[DFT (r2SCAN)] Cs1 F6 K5 [C2/m]: m_e* = 0.52 m_0
[DFT (r2SCAN)] Ca3 Cd1 N2 O1 [P4/mmm]: m_e* = 0.79 m_0
[r2SCAN+rVV10] Ba2 Bi1 O1 Sb1 Sr2 [I4mm]: m_e* = 0.22 m_0
[DFT (r2SCAN)] KAsClF3 [P-1]: m_e* = 6.40 m_0
[r2SCAN+rVV10] Cl4 Cs1 Hg1 Rb1 [P21/m]: m_e* = 0.62 m_0
[r2SCAN+rVV10] C7H2Br2FN [P21/c]: m_e* = 4.30 m_0
[r2SCAN+rVV10] ordered Rb0.25K0.5Li0.25Cl [Cmcm]: m_e* = 0.47 m_0
[r2SCAN+rVV10] ZnTe [P63mc]: m_e* = 0.12 m_0 [measured: ZnTe (F-43m): electron mass 0.13 m_e]
[DFT (r2SCAN)] CaGeS2 [Pmc21]: m_e* = 0.30 m_0
[r2SCAN+rVV10] ordered KNaTe0.5S0.5 [P4mm]: m_e* = 0.30 m_0
[DFT (r2SCAN)] Zr6Nb2O17 [C2]: m_e* = 9.60 m_0
[DFT (r2SCAN)] LiYPtGe [F-43m]: m_e* = 0.99 m_0
[DFT (r2SCAN)] Ag1 Pu1 S3 Sr1 [Cmcm]: m_e* = 11.00 m_0
[r2SCAN+U] GdNiO2 [C2/m]: m_e* = 3.50 m_0
[r2SCAN+rVV10] Cl6 Pa1 Sn1 [R-3]: m_e* = 3.10 m_0
[DFT (r2SCAN)] C3 K1 N5 O4 [P21/c]: m_e* = 7.30 m_0
[r2SCAN+rVV10] Cl4 F1 K5 [I4/mmm]: m_e* = 0.61 m_0
[DFT (r2SCAN)] Bi1 Mn1 S5 Sr2 [Cmc21]: m_e* = 2.10 m_0
[r2SCAN+rVV10] Ac2ONI [I-4m2]: m_e* = 0.41 m_0
[DFT (r2SCAN)] Cl3 N1 Pr4 S3 [P63mc]: m_e* = 3.40 m_0
[r2SCAN+U] Ba1 Mn1 O8 S2 [P321]: m_e* = 2.00 m_0
[DFT (r2SCAN)] Ag1 Na5 O4 [C2/m]: m_e* = 1.30 m_0
[r2SCAN+U] Ag4 Mg1 Mo2 O24 Te8 [P1]: m_e* = 7.10 m_0
[r2SCAN+U] Ba3Fe10SnO20 [C2/m]: m_e* = 36.00 m_0
[DFT (r2SCAN)] O5 Si1 W1 [C2/c]: m_e* = 1.20 m_0
[DFT (r2SCAN)] F2 O1 Te1 [P21]: m_e* = 2.10 m_0
[DFT (r2SCAN)] H6 Li1 Rh1 Sr1 [F-43m]: m_e* = 0.54 m_0
[DFT (r2SCAN)] As1 Au1 Si1 [C2]: m_e* = 0.35 m_0
[r2SCAN+rVV10] Cl6 Na3 Pm1 [R3]: m_e* = 4.50 m_0
[r2SCAN+rVV10] Br6 Li2 Se1 [P-31m]: m_e* = 1.00 m_0
[r2SCAN+rVV10] Am1 Cl6 Na1 Rb2 [C2/m]: m_e* = 27.00 m_0
[r2SCAN+rVV10] Cs2 Li2 S4 Ti1 [P42/mcm]: m_e* = 1.70 m_0